Calculated properties

| Crystal | Symmetry | System | Theory | Remark | Result | lab value |
|---|---|---|---|---|---|---|
| Ca2RuO4 | Pbca | - | DFT (r2SCAN) | - | V/N 12.7 Å³ per atom | volume 12.69 Å³/atom (diffraction) |
| Zr5Y3CsN9 | P3m1 | - | r²SCAN+rVV10 | - | ρ 6.52 g/cm^3; E_coh 6.69 eV/atom; DOS(EF) 0.181 per eV per atom | - |
| LaBaSiN3 | Cmce | - | r²SCAN+rVV10 | - | ρ 6.10 g/cm^3; E_hull (compound itself excluded from the hull) -32 meV/atom; E_coh 5.79 eV/atom | - |
| Ni7O8 | Cmmm | (101) surface | DFT (r2SCAN) | - | IP 5.08 eV | - |
| Mo3NiF20 | P-1 | - | r²SCAN+U+rVV10 | - | V/N 13.1 Å³ per atom | - |
| Nb7Sb | I4/mmm | - | DFT (r2SCAN) | - | ρ 8.69 g/cm^3; E_hull (compound itself excluded from the hull) 95 meV/atom; E_coh 6.03 eV/atom; DOS(EF) 0.91 per eV per atom | - |
| Pt3Ce | Pm-3m | - | DFT (PBEsol) | - | bulk modulus K 200 GPa | - |
| Nb6ScMgLiO11 | P2_1/m | (201) slab | RPBE | - | RPBE-calculated carbon adsorption energy ΔE_C* 0.21 eV | - |
| AgAsS2 | P-1 | - | DFT (PBEsol) | - | bulk modulus K 25 GPa | - |
| β-tungsten monoboride | Cmcm | - | DFT (r2SCAN) | - | bulk modulus K 361 GPa | WB (I41/amd): bulk modulus 381 GPa (powder, radial X-ray diffraction in a diamond anvil cell to 36 GPa) |
| half-Heusler CoNbSb | - | - | DFT (r2SCAN) | - | magnetic moment per atom 0.33 μ_B/atom | - |
| gold | - | - | DFT (r2SCAN) | - | heat of formation 0.00 eV/atom | - |
| GaNaSe2 | Pna2_1 | - | r²SCAN+rVV10 | - | heat of formation -0.99 eV/atom | - |
| VAl2O5 | Cmcm | - | hybrid DFT (HSE06) | - | theoretical smallest valence-to-conduction band separation at the same k-point 2.71 eV | - |
| LuHo3Pb4O14 | R-3m | start: r²SCAN | G0W0 from r²SCAN | 4f levels left out | lowest direct r2SCAN+G0W0 bandgap 2.42 eV; smallest vertical gap minus band gap by single-shot GW on r2SCAN orbitals 0.00 eV | - |
| W8HgCu6CaO32 | C2 | - | r²SCAN+U | - | heat of formation -1.84 eV/atom | - |
| Zr6O11 | Pmm2 | - | DFT (r2SCAN) | - | magnetic moment per atom 0.00 μ_B/atom | - |
| Re2Ta3 | I4/mmm | - | DFT (PBEsol) | - | shear modulus of elasticity 143 GPa; tensile modulus 367 GPa | - |
| Al2PtFe | P4/mmm | - | DFT (r2SCAN) | - | V/N 13.4 Å³ per atom | - |
| Sc2Ba2O5 | Pc | - | DFT (r2SCAN) | - | shear modulus of elasticity 52 GPa; tensile modulus 134 GPa | - |
| PON | I212121 | - | DFT (r2SCAN) | - | ρ 2.73 g/cm^3; E_hull (compound itself excluded from the hull) -57 meV/atom; E_coh 4.94 eV/atom | - |
| cubic strontium titanium trioxide | Pm-3m | (211) slab | r²SCAN+rVV10 | - | γ_surf 1.48 J/m² | - |
| W4In2ScN6 | R-3m | - | r²SCAN+rVV10 | the magnetic order is undecided | magnetic moment per atom 0.04 μ_B/atom | - |
| AlLiNa2H6 | P2_1/c | - | DFT (r2SCAN) | - | bulk modulus K 37 GPa | - |